compound & symmetry & case & theory & remark & volume per atom [Å³/atom] & measured \\
\hline
rhombohedral IrBa & R-3m, rhombohedral & under an applied pressure of 2 GPa & DFT-HSE06 & - & 33.4 & - \\
tetragonal In$_{3}$P$_{2}$N & I-4m2, tetragonal & - & PET-OMat-S (machine-learned potential) & - & 22.5 & - \\
trigonal Pd$_{2}$ZrCeSb$_{2}$ & P-3m1, trigonal & - & DFT-r2SCAN & not the ground state; doubtful & 22.1 & - \\
tetragonal Bi$_{2}$O$_{2}$Se (bismuth oxyselenide) & I4/mmm, tetragonal & under an applied pressure of 5 GPa & DFT-HSE06 & - & 17.5 & Bi2O2Se (I4/mmm) at ambient pressure: volume = 18.49 Å³/atom (diffraction) \\